Simulation summary

L10 NiFe, ε_[001] = -1.5%, uniaxial; LAK; magnetic moment 1.81 μ_B/atom; vs expt.: unstrained Fe0.5Ni0.5 (alloy, Fm-3m): saturation moment per atom = 1.69 μB (experimental value quoted from Swartzendruber et al.)
NiAs-type chromium arsenide (P6₃/mmc); DFT (PBEsol); magnetic moment 1.12 μ_B/atom; vs expt.: CrAs (zincblende, F-43m): saturation moment per atom = 1.5 μB (film, 300 K, epitaxial on GaAs(001), field in plane, SQUID magnetometry)
Li₄Co₃NiO₈ (R3̄m); DFT (PBEsol) (remark: doubtful); magnetic moment 0.06 μ_B/atom
MnFe₂CoB₂ (Cm), +1.6% equibiaxial strain in (001), other strain components zero; DFT (PBE); magnetic moment 0.95 μ_B/atom
Sr₂HfRuO₆ (P4/mmm), (100) plane strained biaxially by -2.4%; DFT (PBE) (remark: doubtful); magnetic moment 0.07 μ_B/atom
Cr₅NiTe₆ (P3̄m1); DFT (LDA); magnetic moment 1.13 μ_B/atom
SrCo₂HfO₆ (R3̄c); PBE+U; magnetic moment 0.00 μ_B/atom
PVO4 (Cmmm), +2.4% biaxial strain in the (001) plane; DFT (r2SCAN); magnetic moment 0.00 μ_B/atom
VFeP₂S₆ (C2); rVV10; magnetic moment 0.10 μ_B/atom
Sr₂RuSnO₆ (I4/m); vdW-DF-C09 (remark: not the ground state); magnetic moment 0.20 μ_B/atom
C15 GdMg₂; DFT (PBEsol); magnetic moment 0.00 μ_B/atom
NaMnAs (P4/nmm); DFT (LDA); magnetic moment 0.00 μ_B/atom